Crystal  Symmetry  System  Functional  Remark  Result  experiment
ZrS2  I41/amd, tetragonal  -  PET-OMat-S (machine-learned potential)  doubtful: it includes the strain energy of another functional's geometry  E_form -1.45 eV atom⁻¹  ZrS2 (P-3m1): formation enthalpy -573 kJ/mol (powder, assessed value from the OECD NEA thermochemical review)
YSc3InN5  Imm2, orthorhombic  -  GGA-PBE  -  V/N 12.5 Å^3/atom  -
Ti5CoSb2  I4/mcm, tetragonal  (100) plane strained biaxially by -3%  GGA-PBE  -  V/N 16.8 Å^3/atom  -
MoReSSe3  P3m1, trigonal  at 4 GPa  LDA  -  density of states N(E) averaged over approximately EF ± 0.2 eV 0.473 states/eV per atom  -
BaSrZr2O6  Fm-3m, cubic  -  r²SCAN  -  theoretical lowest direct band-gap energy E_dir 3.791 eV  -
ZrO2  P42/nmc  -  r²SCAN  -  orientationally averaged electronic relative permittivity εr,∞ 5.074; long-wavelength refractive index n∞ averaged over polarisation directions 2.253; signed birefringence (nε − nω) -0.132  electronic permittivity 4.9 (tetragonal, orientation average); ZrO2 (baddeleyite, P21/c): size of the birefringence 0.07 (single crystal, at 589 nm); ZrO2 (tetragonal, P42/nmc): refractive index 2.05 (film, visible region, approximate)
WVSSe3  P3m1, trigonal  -  LDA  -  magnetic moment per atom 0.09 Bohr magnetons per atom  -
K4CrPtF12  R-3m, rhombohedral  (0001) plane strained biaxially by +1%  HSEsol  -  theoretical energy gap 0.00 eV  -
B1 CdS  -  -  SevenNet-l3i5+D3(BJ) (machine-learned potential)  -  energy relative to wurtzite 45.13 meV per atom  -
MgMnSb2  P4/nmm  -  GGA-PBEsol  -  magnetic moment per atom 0.00 Bohr magnetons per atom  -
Cu2HfGeO6  R3, rhombohedral  at 4 GPa  optB86b-vdW  -  theoretical energy gap 0.00 eV  -
half-Heusler TiPtGe  F-43m, cubic  (111) plane strained biaxially by -1%  HSE06  -  theoretical lowest direct band-gap energy E_dir 2.572 eV  -